Computed values

compound & space group & theory & result & experimental value \\
\hline
monoclinic BaP3Pt2 & P21/c, no. 14 & hybrid DFT (HSE06) & calculated band-gap energy 0.47 eV & - \\
M'-fergusonite holmium tantalate(010) & - & DFT (r2SCAN) & r²SCAN adsorption energy E_ads of molecularly adsorbed H2 -0.12 eV & - \\
tetragonal spinel CuO4Rh2 & - & hybrid DFT (HSE06) & maximum local magnetic moment 0.72 μB; saturation magnetization 0.00 T; E(lowest non-FM order) − E(FM) -4 meV per magnetic atom & ordered moment = 0.56 μB (for Cu, reduced by quantum fluctuations, at 4 K, by neutron diffraction, on a powder) \\
triclinic F6SbTe2(1-10) & P-1, no. 2 & r2SCAN+rVV10 & γ_surf 0.18 J m-2 & - \\